* fluorite-type cobalt disilicide [#225], [001] axis strained uniaxially by -0.75%: PET-MAD-S 1.6 (machine-learned potential) (remark: without LO-TO splitting) highest-frequency Γ mode without LO–TO splitting 319 1/cm
* Ru₂AlSi [#123]: PBEsol (remark: doubtful: the cell and its end members may not have kept one structure) enthalpy of mixing ΔH_mix from the Pm3̄m end members RuAl and RuSi -56.31 meV atom⁻¹
* Na₂Zn [#140]: PBEsol (remark: doubtful) phonon-induced electrical resistivity parallel to the basal plane at 300 K 16.40 uOhm cm, phonon-induced electrical resistivity in the c direction at 300 K 4.537 uOhm cm, EPC constant λ 0.310, electron mean free path at 300 K 16.85 nm
* CuAl2-type Ta2Ni [I4/mcm]: r2SCAN volume per atom 15 Å3/atom; vs measured: volume 15.69 Å³/atom (diffraction)
* tetragonal barium peroxide, +2.4% (001) biaxial strain: r2SCAN volume per atom 17 Å3/atom; vs measured: unstrained BaO2 (I4/mmm): volume 16.33 Å³/atom (diffraction)
* zinc-blende tin carbide: vdW-DF-cx theoretical E_gap 0.7 eV
* 2H-silicon carbide [#186], at 10 GPa: SCAN theoretical E_gap 2.6 eV; vs measured: SiC (2H, P63mc) at ambient pressure: band gap 3.2 eV
* TaSiC2 [P-4m2]: PBEsol volume per atom 12 Å3/atom